Sr2ZrO4 (space group P42/ncm) / an optimally tuned hybrid (PBE-based, with a spin-orbit correction) / excess of the minimum direct energy gap over Eg as predicted by the optimally tuned hybrid 0.09 eV
Dy(HCO2)3 (space group R3m) / r2SCAN+rVV10 (remark: 4f moments left out) / total magnetic moment per atom 0.00 μB/atom
Ca3In2Ge3O12 (space group Ia-3d) / r2SCANh / total magnetic moment per atom 0.00 μB/atom
La3AlO (space group Pm-3m) / DFT-r2SCAN / principal plasma energy ratio ħω_p,mid/ħω_p,max 1 / solar absorptivity of a planar surface 40 % / luminous transmittance in daylight (200 nm film) 0.00 % / quasi-static Q_LSPR (−ε1/ε2) at 555 nm 0.42 / spectral reflectance at 555 nm 59 % / absolute reflectance anisotropy between polarizations at 555 nm 0 points
PrGaTe2 (space group Cmcm) / r2SCAN+rVV10 / shear modulus 24 GPa / Young's modulus 63 GPa
SrMgIn3 (space group I-4m2) / DFT-r2SCAN / square root of the Fermi-surface average of v_F² 9.29 10⁵ m/s
(10-17) Pd4Ag3 surface (space group R-3m) / DFT-r2SCAN / electron work function 4.87 eV
HfZr3O (space group Pm-3m) / DFT-r2SCAN / average volume per atom 18.6 Å3/atom
Ca3Au2Ge3 (space group Cmcm), (130) surface / DFT-r2SCAN / electron work function 3.64 eV
Zr2NTe (space group R3m) / DFT-r2SCAN / square root of the Fermi-surface average of v_F² 5.12 10⁵ m/s / ωp,a 4.47 eV / plasma frequency along the b axis 4.47 eV / plasma energy along the c direction 4.36 eV
BaCuBi (space group P6_3/mmc) / DFT-r2SCAN / bulk modulus B0 43 GPa
Ti6CSe2 (space group P-62m) / DFT-r2SCAN / total magnetic moment per atom 0.20 μB/atom
MgCdO2 (space group R-3m) / DFT-r2SCAN / bulk modulus B0 154 GPa
BiTeO4 (space group Cc) / r2SCAN+rVV10 / hydrostatic piezoelectric coefficient dh 3.1 pC/N / highest piezoelectric charge constant in shear 73.2 pC/N / largest squared coupling factor of the thickness-shear mode 22.2 %
Zr4Zn2O (space group C2/m) / a learned potential, harmonic, on a structure that the potential relaxed and DFT didn't / lowest Γ-point optical phonon frequency from a machine-learned potential (negative if imaginary) 107 1/cm / ML-potential frequency of the top Gamma-point phonon excluding the LO shift 477 1/cm / minimum phonon frequency over cell-doubling q-points with a machine-learned interatomic potential (negative values denote imaginary frequencies) 51 1/cm / largest imaginary phonon frequency from a machine-learning potential (given as negative, 0 if none) 0 1/cm / highest phonon wavenumber calculated with a machine-learning force field 477 1/cm / average phonon frequency from a machine-learning interatomic potential 193 1/cm
(110) Sr(NO3)2 surface (space group Pa-3) / DFT-r2SCAN / E_surf 0.31 J/m^2
InGa3Se4 (space group P6_3mc) / r2SCAN+rVV10 / ρ_calc 5.17 g cm⁻³ / energy relative to the most stable decomposition products 19 meV/atom / cohesive energy Ec 3.47 eV atom⁻¹
LaCu2Sb2 (space group P4/nmm), (100) surface / r2SCAN+rVV10 / electron work function 3.99 eV
(118) Fe2Pt surface (space group I4_1/amd) / DFT-r2SCAN / E_surf 2.03 J/m^2
Cs3AgSe2 (space group R-3c) / r2SCAN+rVV10 / formation energy from the elements -1.07 eV atom⁻¹
Bi2Sn2S5 (space group P-3m1) / r2SCAN+rVV10 / formation energy from the elements -0.43 eV atom⁻¹
BaCuScTe3 (space group Cmcm) / perturbation theory (r2SCAN) / high-frequency dielectric constant used as input to AMSET 9.6
Ag2ZnGeS4 (space group Pc) / DFT-HSE06 / calculated bandgap energy 2.28 eV [experimental value: Ag2ZnGeS4 (tetragonal, I-42m): band gap 2.5 eV]
AgBTe2 (space group I-42d) / DFT-r2SCAN / ρ_calc 6.40 g cm⁻³ / energy relative to the most stable decomposition products 174 meV/atom / cohesive energy Ec 3.25 eV atom⁻¹
Zr2CO (space group C2/c) / DFT-r2SCAN / phonon-limited resistivity at 300 K along the most conductive direction (r2SCAN) 16.52 μΩ·cm
NaAuTe (space group P6_3/mmc) / DFT-r2SCAN / average volume per atom 26.6 Å3/atom [experimental value: volume 25.54 Å³/atom (diffraction)]
MgBON (space group Pca2_1) / DFT-HSE06 / calculated direct gap Eg^dir 6.03 eV / ρ_calc 3.26 g cm⁻³ / energy relative to the most stable decomposition products 250 meV/atom
Fe3Pt4Cu (space group P4/mmm) / DFT-r2SCAN / shear modulus 82 GPa / Young's modulus 218 GPa
Ge5Te6 (space group C2/c) / DFT-r2SCAN / average volume per atom 31.4 Å3/atom
BaCaCd4 (space group P6/mmm) / DFT-r2SCAN / ρ_calc 5.80 g cm⁻³ / energy relative to the most stable decomposition products -4 meV/atom / cohesive energy Ec 1.78 eV atom⁻¹ / density of states at the Fermi level 0.86 per eV per atom
RbTlSiS3 (space group C2/m) / r2SCAN+rVV10 / formation energy from the elements -1.01 eV atom⁻¹
Ti4MnPd3 (space group P4/mmm) / Meep, on r2SCAN / wire grid polarizer contrast ratio at 365 nm 34.6 dB / wire-grid polarizer transmittance at 365 nm 65 %